Simulation summary

monoclinic ferric oxide [C2/c] / r2SCAN+U / highest magnetic moment on any atom: 3.95 Bohr magnetons; vs expt.: Fe2O3 (hematite, R-3c): ordered moment 4.9 μB (for Fe, bulk)
cubic rubidium tantalate / r2SCANh / formation energy from the elements: -2.83 eV atom⁻¹
monoclinic ScICl3 [C2/m] / HSE06 / computed energy gap: 1.79 eV
rhombohedral MnThI6 [R3] / r2SCAN+U / E_AFM − EFM at the same geometry: -0.4 meV per magnetic atom / change in E_AFM − EFM per 1% volume expansion: 0.02 meV per magnetic atom / ferromagnetic moment size normalised to that in the antiparallel configuration: 1.00
tetragonal TmPt3B [P4mm] / GGA-PBE / rigidity modulus: 53.6 GPa / elastic modulus (E): 147 GPa
rhombohedral FeRhO3 [R3c] / r2SCAN with spin-orbit coupling / canting angle: 0.39 degrees / weak ferromagnetic component of the moment per magnetic ion: 0.024 Bohr magnetons
cubic calcium chloride [Fm-3m] / r2SCAN+rVV10 / density: 2.49 g cm⁻³ / E_compound − E_competing phases: 41 meV per atom / energy of cohesion: 4.38 eV atom⁻¹; vs expt.: CaCl2 (Pnnm): density 2.15 g/cm³ (given as specific gravity), cohesive energy 4.23 eV per atom
LaNbF7 [Pmmn] / r2SCAN+rVV10 / formation energy from the elements: -3.79 eV atom⁻¹
tetragonal MgHg2 [I4/mmm], compare: mixture / LDA / computed Kohn–Sham gap in the local-density approximation (LDA): 0.00 eV; vs expt.: band gap 0 eV (tI6 (MoSi2), a metal, no gap)
orthorhombic La3MnSi6 [Cmcm] / r²SCAN / volume: 20.9 A^3/atom
trigonal Mg2HgSb2 [P3m1] / HSE06 / computed energy gap: 0.00 eV
I-copper tungsten sulfide / DD-r2SCANH with spin-orbit coupling / computed energy gap: 2.57 eV; vs expt.: optical gap 2.1 eV (roughly, at an unstated temperature, by diffuse reflectance, on a powder)
tetragonal SrAc2S4 [I-42d] / r²SCAN / density: 6.03 g cm⁻³ / E_compound − E_competing phases: -14 meV per atom / energy of cohesion: 5.48 eV atom⁻¹
orthorhombic Hf5Ga4Pb [Pmmn] / r²SCAN / total magnetic moment per atom: 0.00 μ_B/atom
orthorhombic MgZnTiO4 [Imma] / r²SCAN / volume: 10.6 A^3/atom
CsFeZnP2 [P21/c] / GGA-PBE / total magnetic moment per atom: 0.00 μ_B/atom
CuAl2-type titanium dinitride / r²SCAN / formation energy from the elements: -0.91 eV atom⁻¹
cubic Ti6CSb2N [Fm-3m] / GGA-PBE / B0: 148 GPa
rhombohedral CsGeF3 [R3m] / GGA-PBE / volume: 22.9 A^3/atom
cubic Ho2MgO4 [Fd-3m] / r²SCAN (remark: 4f moments left out) / total magnetic moment per atom: 0.00 μ_B/atom
tetragonal Mg3SnP2Te2 [P-4m2] / r²SCAN / total magnetic moment per atom: 0.00 μ_B/atom
monoclinic RhPtBi4 [C2/m], no spin / r²SCAN / formation energy from the elements: -0.19 eV atom⁻¹
monoclinic niobium oxide diiodide [C2] / GGA-PBE / volume: 31.7 A^3/atom
La2Pt2GeSi5 [P4mm] / r²SCAN / density: 7.81 g cm⁻³ / E_compound − E_competing phases: 23 meV per atom / energy of cohesion: 5.51 eV atom⁻¹ / D(EF): 0.24 per eV per atom
Dy4Rh7Sn6 [Im-3m] / r²SCAN / formation energy from the elements: -0.88 eV atom⁻¹
monoclinic GeC4F3 [P2] / r2SCAN+rVV10 / volume: 11.6 A^3/atom
orthorhombic TbRhPtGe [Pna21] / GGA-PBE / B0: 139 GPa
Cs2NaAlF6 [Fm-3m] / DD-r2SCANH with spin-orbit coupling / offset of the lowest direct gap above the band gap computed with DD-r²SCANH: 0.03 eV
tetragonal BaYCuCoO5 [P4/nmm] / r²SCAN / volume: 12.5 A^3/atom
ScRe4Si2 [P42/mnm] / GGA-PBEsol / computed energy gap: 0.00 eV
cubic zirconium oxysulfide, no spin / r2SCAN+rVV10 / formation energy from the elements: -2.84 eV atom⁻¹
Cr3CoH5 [I4/mcm], no spin / r²SCAN / density: 6.39 g cm⁻³ / energy of cohesion: 2.58 eV atom⁻¹ / D(EF): 0.785 per eV per atom